GaAl₃Sb₃As (Pmm2); r²SCAN+D4; volume per atom 27 A^3/atom
LiSrSb (P4/nmm); LDA; calculated bandgap energy 0.7 eV
NiAgTe (P4/nmm), on the lattice of NiCuTe; r²SCAN; calculated bandgap energy 0.0 eV
CdIn2HfO6 (R3); r²SCAN; ε(0) 14
BaMgBO₃F (P6̄); r²SCAN; ε(0) 8
Sn₃PbCl₄I₄ (P1); GLLB-SC; calculated bandgap energy 3.7 eV
Zr3S2Se4 (P-3m1); r²SCAN+D3(BJ); formation enthalpy -1.7 eV atom⁻¹
Sr2Au2AsP (Amm2); r²SCAN; calculated bandgap energy 0.3 eV
YAlO₂S (P4mm), on the lattice of BiAlO2S; HSE06; calculated min. direct gap 4.365 eV
InSnCrF₆ (P3); rVV10; net magnetic moment μ 0.3 Bohr magnetons per atom
1T-hafnium disulfide (P3̄m1), +3% uniaxial strain along [1-100], other dimensions held; MACE-MPA-0+D3(BJ) (machine-learned potential); strain energy Es 8.939 meV atom⁻¹; uniaxial stress (+ tensile, − compressive) 4.279 GPa
ZnGaAsO (Pca2₁); HSE06; B0 89 GPa
BaAu₂SnSe₄ (I222); PET-OMat-S (machine-learned potential); formation enthalpy -0.7 eV atom⁻¹
potassium metaborate (I4̄2d); PBEsol+D3(BJ); calculated min. direct gap 6.281 eV
HfSeH₂ (R3m); HSE06; calculated min. direct gap 1.317 eV
Cu₂GaAlSeS₃ (P1); LDA (remark: doubtful: it includes the strain energy of another functional's geometry); formation enthalpy -0.7 eV atom⁻¹
In₄Ga₃N₇ (R3m); PBEsol; volume per atom 14 A^3/atom
PdGa₂ (Fm3̄m); LDA (remark: without LO-TO splitting); highest-frequency Γ mode without LO–TO splitting 187 cm^-1
Ge (C2/m); PET-OMAD-S (machine-learned potential); volume per atom 24 A^3/atom; vs measured: Ge (Fd-3m): volume = 22.63 Å³/atom (298 K, diffraction)
NbZrGe2As2 (P4mm); HSE06; B0 138 GPa
lanthanum scandate (P6₃/mmc); r²SCAN+D3(BJ); ε(0) 18; vs measured: LaScO3 (Pnma): static permittivity = 30 (298 K)
CdSnSe₂ (P4/mmm); PBEsol; near-Fermi-level density of states (DOS, window half-width ≈ 0.4 eV) 0.191 states/eV per atom; isotropic shear modulus μ (Hill approximation) 28.09 GPa; VRH-averaged elastic modulus E 73.35 GPa; highest phonon frequency at q = 0 for the cell used in the calculation 133.5 cm^-1; formation energy referenced to the Fm3̄m phases of CdSe and SnSe 4.518 meV atom⁻¹; Poisson's ratio from the Hill-averaged bulk and shear moduli 0.306
barium zirconate (R3̄c); DD-r²SCANH; calculated min. direct gap 5.470 eV; vs measured: BaZrO3 (cubic perovskite, Pm-3m): smallest direct gap = 4.86 eV (UV-visible transmittance)
Ag3PS4 (P-43m), +1.5% biaxial strain in the (111) plane, other dimensions held; PBEsol (remark: without LO-TO splitting); highest-frequency Γ mode without LO–TO splitting 450 cm^-1
perovskite potassium tantalate; HSE06; calculated bandgap energy 3.6 eV; vs measured: band gap = 3.6 eV (powder, diffuse reflectance absorption spectroscopy)
Cs₂SiH₆ (Fm3̄m); AM05; volume per atom 17 A^3/atom
anatase-type TaNO; CAM-B3LYP; calculated bandgap energy 5.5 eV; vs measured: TaNO (P21/c): band gap = 2.5 eV (approximate value)
Cu₂ZnI₂Cl₂ (Cmm2); PBEsol; me* 0.25 m_e
CaMgGa₃ (I4̄m2), on the lattice of CaZnGa3; MS2; near-Fermi-level density of states (DOS, window half-width ≈ 0.2 eV) 0.227 states/eV per atom
W₄Nb₃Mo (Cm), +0.75% biaxial strain in the (001) plane; r²SCAN; volume per atom 17 A^3/atom
LuCoIn₅ (P4/mmm); PBEsol; near-Fermi-level density of states (DOS, window half-width ≈ 0.2 eV) 0.362 states/eV per atom; isotropic shear modulus μ (Hill approximation) 38.29 GPa; VRH-averaged elastic modulus E 99.03 GPa; elastic stiffness c11 135.0 GPa; elastic stiffness c12 47.16 GPa; elastic stiffness c13 54.91 GPa
RuAu3 (P-6m2); PBEsol; volume per atom 16 A^3/atom